Comparing methods with experiment: volume

### PrMn2Si2 (I4/mmm)
| source | value | notes |
|---|---|---|
| lab | 17.04 Å³/atom | diffraction |
| lab | 17.05 Å³/atom | diffraction |
| r²SCAN | 18.05 Å³/atom | calculated |
| GGA-PBEsol | 15.49 Å³/atom | calculated |
| MACE-MPA-0 (machine-learned potential) | 16.97 Å³/atom | calculated |
| GGA-PBE | 16.76 Å³/atom | calculated |

### Cs3Mn3V4O16 (P-1)
| source | value | notes |
|---|---|---|
| lab | 16.60 Å³/atom | diffraction |
| r²SCAN+U | 16.79 Å³/atom | calculated |

### C6H13Cl2NO2PtS (P-1)
| source | value | notes |
|---|---|---|
| lab | 11.41 Å³/atom | 296 K, diffraction |
| r²SCAN+rVV10 | 10.66 Å³/atom | calculated |

### Tb3Cu4Si4 (Immm)
| source | value | notes |
|---|---|---|
| lab | 16.72 Å³/atom | diffraction |
| r²SCAN | 16.79 Å³/atom | calculated |

### Heusler Co2HfSn
| source | value | notes |
|---|---|---|
| lab | 15.03 Å³/atom | diffraction |
| GGA-PBE | 15.33 Å³/atom | calculated |
| GGA-PBEsol | 14.65 Å³/atom | calculated |
| PET-OMat-S (machine-learned potential) | 15.24 Å³/atom | calculated |
| HSE | 15.29 Å³/atom | calculated |
| r²SCAN | 15.05 Å³/atom | calculated |

### C18H16Cl2N4O2S2 (P-1)
| source | value | notes |
|---|---|---|
| lab | 11.07 Å³/atom | 300 K, diffraction |
| r²SCAN+rVV10 | 10.44 Å³/atom | calculated |
| HSE06+D3 | 11.02 Å³/atom | calculated |
| r²SCAN+D3(BJ) | 10.53 Å³/atom | calculated |
| rVV10 | 10.54 Å³/atom | calculated |

### Ba2Cu3O4Cl2 (I4/mmm)
| source | value | notes |
|---|---|---|
| lab | 19.10 Å³/atom | diffraction |
| r²SCAN | 19.42 Å³/atom | calculated |
| PBE0 | 19.52 Å³/atom | calculated |
| LDA | 18.1 Å³/atom | calculated |
| GGA-PBE | 20.17 Å³/atom | calculated |
| GGA-PBEsol | 18.93 Å³/atom | calculated |

### HgZn(SCN)4 (I-4)
| source | value | notes |
|---|---|---|
| lab | 19.51 Å³/atom | 293 K, diffraction |
| GGA-PBEsol | 20.86 Å³/atom | calculated |
| r²SCAN | 20.31 Å³/atom | calculated |
| r²SCAN+SOC | 20.34 Å³/atom | calculated |

### K3FeO4 (Pnma)
| source | value | notes |
|---|---|---|
| lab | 17.15 Å³/atom | diffraction |
| r²SCAN | 16.92 Å³/atom | calculated |
| r²SCAN+U | 16.81 Å³/atom | calculated |
| r²SCANh | 16.68 Å³/atom | calculated |

### Pb3(PO4)2 (C2/c)
| source | value | notes |
|---|---|---|
| lab | 13.72 Å³/atom | diffraction |
| lab | 15.05 Å³/atom | diffraction |
| lab | 13.90 Å³/atom | 298 K, diffraction |
| lab | 13.91 Å³/atom | 298 K, diffraction |
| r²SCAN | 15.25 Å³/atom | calculated |
| r²SCANh | 15.24 Å³/atom | calculated |
| HSE | 15.6 Å³/atom | calculated |

### CaAlO(BO3) (Ccc2)
| source | value | notes |
|---|---|---|
| lab | 12.89 Å³/atom | diffraction |
| HSEsol | 12.68 Å³/atom | calculated |
| r²SCAN+rVV10 | 12.8 Å³/atom | calculated |
| r²SCAN | 12.92 Å³/atom | calculated |
| HSE | 12.98 Å³/atom | calculated |

### C24H10F10Hg (P-1)
| source | value | notes |
|---|---|---|
| lab | 11.86 Å³/atom | 293 K, diffraction |
| r²SCAN+rVV10 | 10.74 Å³/atom | calculated |